InZnScO4 in R3m (+0.75% isotropic strain within the (11-20) plane) was studied in r²SCAN, where its hole mass (harmonic mean over directions) equals 1.886 m_e, its energy relative to the unstrained cell equals 0.844 meV/atom and its mean in-plane stress, positive in tension equals 1.584 GPa.
Within HSE06@PBE, Na2AuP in Cmcm is found to have a theoretical band gap of 0.81 eV.
Within LDA, Al3CuRu4Nb2 in Amm2 (+1.6% isotropic strain within the (010) plane) is found to have a density of states within about 0.2 eV of the Fermi level of 0.502 states/eV per atom, an energy relative to the unstrained cell of 7.216 meV/atom and a mean in-plane stress, positive in tension of 4.999 GPa.
Within HSE06@PBE, a 2D sheet of BiLiCl4 (in-plane strain: +1.5%, biaxial) is found to have an ionization energy of 8.23 eV.
Ga3InSe4 in P3m1 was studied in HSE06@PBE, where its theoretical band gap equals 1.30 eV.
Within GGA-PBE, Pb6OTe5 in C2/m is found to have a formation energy of -0.44 eV/atom.
Within LAK, Ti3HfSi4 in P2_1/m (ordered P21/m structure with 30% unlike-atom pairs) is found to have a density of states within about 0.4 eV of the Fermi level of 0.337 states/eV per atom.
Within GGA-PBEsol, Ga2S2Te in I4_1md (+2.4% isotropic strain within the (001) plane) is found to have an energy relative to the unstrained cell of 5.086 meV/atom and a mean in-plane stress, positive in tension of 1.425 GPa.
rock-salt AgBr in Fm-3m (-0.5% isotropic strain within the (111) plane) was studied in GFN1-xTB (tight binding) (remark: without LO-TO splitting), where its highest zone-center phonon frequency equals 68 cm-1. Experimentally, unstrained AgBr (Fm-3m) has a highest zone-centre phonon of 79 cm⁻¹ (290 K, far-infrared reflection).
FeLaO3 in R-3c (opposite spins on successive (0001) layers) was studied in GGA-PBEsol, where its net magnetic moment equals 0.00 μB/atom. As measured, FeLaO3 (orthorhombic perovskite, Pnma) has a saturation moment per atom of 0.0088 μB (single crystal, in a saturating field, weak ferromagnetic moment of canted antiferromagnet, bulk).
Within GGA-PBEsol, Al3PAsSb in Cm (+1.5% isotropic strain within the (001) plane) is found to have a lattice constant a of 13.72 Å, a lattice constant b of 4.140 Å, a lattice constant c of 5.695 Å, a density of 3.505 g/cm³, a mean distance to the nearest neighbour of 2.449 Å and a shortest distance from As to its first shell of neighbours of 2.466 Å.
Ti3WSe2Te6 in P3m1 was studied in rev-vdW-DF2, where its volume equals 25.5 Å³/atom.
SnCdBr4 in P4/nmm was studied in rVV10, where its density equals 4.570 g/cm³, its mean distance to the nearest neighbour equals 2.852 Å, its lattice constant a equals 5.641 Å, its lattice constant c equals 12.58 Å and its mean distance from the Cd site to its 13 nearest neighbours equals 3.685 Å.
Co2SrAs2 in I4/mmm was studied in MACE-MPA-0 (machine-learned potential), where its volume equals 18.4 Å³/atom.
Within GGA-PBE, Au2Cs2I3Cl3 in Fmm2 is found to have a longest distance from Au to its first shell of neighbours of 2.684 Å.
Within GGA-PBE, Si3C in R3m ([0001] axis strained uniaxially by -3%) is found to have a volume of 14.7 Å³/atom.
Within GGA-PBE, SnAl2O5 in P-1 is found to have a volume of 11.0 Å³/atom.
MoWO6 in Pm ([010] axis strained uniaxially by -2.4%) was studied in rVV10, where its energy relative to the unstrained cell equals 5.329 meV/atom and its uniaxial stress, positive in tension equals -5.338 GPa.
Within MACE-MPA-0 (machine-learned potential), BiCa2ScO6 in P4/mmm is found to have a volume of 14.3 Å³/atom.
cubic SrTiO3 in Pm-3m (-1% uniaxial strain along [001]) was studied in GGA-PBEsol, where its density equals 5.180 g/cm³, its mean distance to the nearest neighbour equals 2.101 Å, its shortest distance from Sr to its first shell of neighbours equals 2.744 Å, its longest distance from Sr to its first shell of neighbours equals 2.761 Å and its mean transverse strain equals 0.239 %. As measured, unstrained SrTiO3 (Pm-3m) has a density of 5.122 g/cm³ (293 K).
Within LDA, Ti3LiO6 in P-3m1 is found to have a net magnetic moment of 0.10 μB/atom.
Ti2HfO6 in P-3m1 was studied in LDA, where its hole mass (harmonic mean over directions) equals 0.646 m_e.
As2SeTe2 in R-3m was studied in PBE+D3(BJ), where its formation energy equals -0.07 eV/atom.
Si2GeSn in P-4m2 (-1% isotropic strain within the (110) plane) was studied in PET-MAD-S 1.6 (machine-learned potential), where its volume equals 24.1 Å³/atom.